Computed values

MgO2Zn [P3m1], under biaxial strain of +3% in the (0001) plane by PBE -> hole mass (harmonic mean over directions) 1.236 m_e
NbMn2Al [Fm-3m], +1% biaxial strain in the (001) plane by PBE -> density of states within about 0.2 eV of the Fermi level 0.766 states/eV per atom, mean Fermi velocity 2.258 10⁵ m/s, spin polarisation near the Fermi level -97.52 %, largest spin moment on one atom 1.188 μB, energy relative to the unstrained cell 2.370 meV/atom, mean in-plane stress, positive in tension 2.979 GPa
Mo4S3Te5 [P3m1] by WC (remark: doubtful: so small a gap may close between the k-points) -> theoretical band gap 0.04 eV
CdCu2O4Sn [P-3m1], under biaxial strain of +1% in the (10-10) plane by PBE -> net moment 0.08 μB/atom
AlB3N4 [Pm] by GFN1-xTB (tight binding) -> volume 8.0 Å³/atom
F12LiNaSb2 [R-3m], under biaxial strain of +1.6% in the (10-10) plane by RPBE (remark: doubtful) -> hole mass (harmonic mean over directions) 5.138 m_e
IrSi4Ti3 [Pm], under biaxial strain of +0.8% in the (001) plane by r2SCAN -> density of states within about 0.2 eV of the Fermi level 0.478 states/eV per atom, energy relative to the unstrained cell 1.380 meV/atom, mean in-plane stress, positive in tension 2.087 GPa
Co4LaP4Y [C2/m], under biaxial strain of +1% in the (001) plane by PBE -> density of states within about 0.2 eV of the Fermi level 0.454 states/eV per atom, spin polarisation near the Fermi level 4.05 %, largest spin moment on one atom 0.765 μB, energy relative to the unstrained cell 2.275 meV/atom, mean in-plane stress, positive in tension 2.595 GPa
Mg2SSe [P4/mmm], uniaxial strain ε = -0.75% along [110] by MACE-MPA-0 (machine-learned potential) -> lowest optical phonon at the zone centre (negative if imaginary) 87.92 cm⁻¹
TaNb3C4 [C2/m], at 4.5 GPa by r2SCAN -> density of states within about 0.2 eV of the Fermi level 0.342 states/eV per atom
AlTb3 [Pm-3m], uniaxial strain ε = -2% along [111] by PBE -> theoretical band gap 0.00 eV
MoS4W [P-6m2], P = 4 GPa by PBE+D3(BJ) -> volume 16.4 Å³/atom
anti-Ruddlesden–Popper As2Ca4O [I4/mmm] by MACE-MPA-0 (machine-learned potential) -> lowest optical phonon at the zone centre (negative if imaginary) 88.18 cm⁻¹
Al2As3In2P [R3m], under biaxial strain of -1.6% in the (11-20) plane by r2SCAN -> strain normal to the (11-20) plane 1.735 %
CaSnO2, sheet, +1.6% biaxial strain in its plane by PW91 -> theoretical band gap 1.86 eV
NiPd2PtSi4 [Pm], +2% equibiaxial strain in (010), other strain components zero by SevenNet-0 (machine-learned potential) -> energy relative to the unstrained cell 12.35 meV/atom, mean in-plane stress, positive in tension 6.571 GPa
AlCo2Cu2 [Imm2], under uniaxial strain of -1.5% in the [100] direction, other dimensions fixed by optB88-vdW -> theoretical band gap 0.00 eV
CoNb2O6 [P4_2/mnm] by PBE (remark: doubtful) -> hole mass (harmonic mean over directions) 3.419 m_e
MoN2Ta [P-6m2] by PBE -> volume 10.6 Å³/atom
CaMg2N2 [P-3m1] by PBEsol -> elastic constant C13 56.03 GPa, elastic constant C33 175.1 GPa, elastic constant C44 92.98 GPa, Poisson's ratio (Hill average) 0.210, longitudinal speed of sound in a polycrystal 8.430 km/s, transverse speed of sound in a polycrystal 5.109 km/s
Si3V [Pm-3n], using the VGe3 cell parameters by PBEsol -> density of states within about 0.2 eV of the Fermi level 0.578 states/eV per atom, spin polarisation near the Fermi level -55.12 %, largest spin moment on one atom 1.203 μB
zinc-blende GaSb [F-43m], P = 2 GPa by r2SCAN -> density 5.710 g/cm³, mean distance to the nearest neighbour 2.625 Å, shortest distance from Ga to another atom 2.625 Å; vs experiment: GaSb (F-43m) at ambient pressure: density = 5.619 g/cm³ (single crystal, 293 K)
α-MoSi2 [I4/mmm] by PBEsol -> volume 13.3 Å³/atom; vs experiment: volume = 13.42 Å³/atom (diffraction)
Lu4O12Ti3 [R-3], under biaxial strain of -3% in the (0001) plane by r2SCAN -> theoretical band gap 3.55 eV
InOH [Fddd] by PBE -> energy of formation -0.67 eV/atom
CsK4 [C2/m] by PBE -> lowest optical phonon at the zone centre (negative if imaginary) 19.56 cm⁻¹
NaCl-type BrCs by PBEsol -> static permittivity 5.8; vs experiment: BrCs (Pm-3m): static permittivity = 6.66 (290 K)
BaCaF2Cl2 [P4mm], -0.8% uniaxial strain along [001] by LDA -> mean transverse strain 0.305 %
Ga2PSb [P-4m2], on the lattice of Ga2AsSb by PBEsol -> bulk modulus 48 GPa
Al5Mo3Ru3 [Cm], under biaxial strain of -2.4% in the (001) plane by PBE -> density of states within about 0.4 eV of the Fermi level 0.704 states/eV per atom
GeSi2N4 [Cc] by PBE -> lattice constant a 6.577 Å, lattice constant b 9.393 Å, lattice constant c 5.722 Å, density 4.239 g/cm³, mean distance to the nearest neighbour 1.762 Å, β of the conventional cell 125.0 °
Cs3MgCl5 [I4/mcm] by PBEsol -> lowest optical phonon at the zone centre (negative if imaginary) 29.86 cm⁻¹